First-principles data

Calculations on CeRu3B2 [P6/mmm] with DFT-r2SCAN yield a volume of 13.1 Å³ per atom. Measurements on CeRu3B2 (P6/mmm) find a volume of 13.19 Å³/atom (diffraction). With DFT-r2SCAN, we obtain for InGa₂P₃ (indium gallium phosphide) [Cc] a volume of 21.9 Å³ per atom. With DFT-r2SCAN, we obtain for Au [Fm-3m] (no spin) a volume of 17.6 Å³ per atom. As measured, Au (Fm-3m) has a volume of 16.88 Å³/atom (293 K, diffraction). Calculations on Cu2ZnGeS4 [Pc] with r2SCAN+rVV10 yield a volume of 18.3 Å³ per atom. Calculations on C6O2F4 [P21/c] with r2SCAN+rVV10 yield a volume of 11.5 Å³ per atom. When C6O2F4 (P21/c) is measured, the volume is 12.27 Å³/atom (100 K, diffraction). Calculations on the Hf-Pd-Sn compound HfPd₁₂Sn₃ [P4/mmm] with DFT-r2SCAN yield a volume of 16.0 Å³ per atom. With r2SCAN+rVV10, we obtain for Ga₄Al₂O₉ (gallium aluminum oxide) [C2/m] a volume of 10.0 Å³ per atom. With DFT-r2SCAN, we obtain for ordered Mg₀.₂₅Zn₀.₇₅O [Cm] a volume of 11.8 Å³ per atom. With r2SCAN+rVV10, we obtain for (C₄H₄N₂)(C₂I₂) [P-1] a volume of 15.1 Å³ per atom. As measured, it has a volume of 15.73 Å³/atom (293 K, diffraction). Calculations on Mg₈Cu₁₅GeO₃₂ [C2/m] with r2SCAN+U yield a volume of 11.0 Å³ per atom. With DFT-r2SCAN, we obtain for Zr₈Cr₈PbAg₇S₃₂ [Fmm2] a volume of 20.9 Å³ per atom. With DFT-r2SCAN, we obtain for Pd₃Te₄ (palladium telluride) [P-3m1] a volume of 23.1 Å³ per atom. With DFT-r2SCAN, we obtain for Cs2Ag2TiS4 [P42/mcm] a volume of 28.1 Å³ per atom. Measurements on it find a volume of 27.35 Å³/atom (153 K, diffraction). Calculations on Cu₂SiTe₃ [Cc] with r2SCANh yield a volume of 25.9 Å³ per atom. With DFT-r2SCAN, we obtain for Sr₄Nb₅O₁₅ (strontium niobium oxide) [C2/c] a volume of 13.4 Å³ per atom. Calculations on the Ca-Ag-Zn compound Ca₄Ag₃Zn [Pmm2] with r2SCAN+rVV10 yield a volume of 26.2 Å³ per atom. Calculations on Tm₂C₂Te [C2/c] with DFT-r2SCAN yield a volume of 19.1 Å³ per atom. With DFT-r2SCAN, we obtain for ordered AgGaTe₀.₅Se₁.₅ [C2] a volume of 26.3 Å³ per atom. Calculations on NbKSBr₄ [C2] with HSE06+D3 yield a volume of 28.9 Å³ per atom. With DFT-r2SCAN, we obtain for AgScSe₂ (silver scandium selenide) [R3m] a volume of 23.8 Å³ per atom. Calculations on CuZr₂GeSi₃ [Cmcm] with DFT-r2SCAN yield a volume of 16.3 Å³ per atom. With DFT-r2SCAN, we obtain for AlZnAsSe [Pmn2₁] a volume of 22.8 Å³ per atom. Calculations on the Y-Au-Zn compound Y₂Au₂Zn₁₅ [R-3m] with DFT-r2SCAN yield a volume of 15.8 Å³ per atom. With DFT-HSE06, we obtain for ordered Ba₀.₁₂₅Ca₀.₈₇₅Sn₂O₅ [Cm] (treated as non-magnetic) a volume of 14.2 Å³ per atom.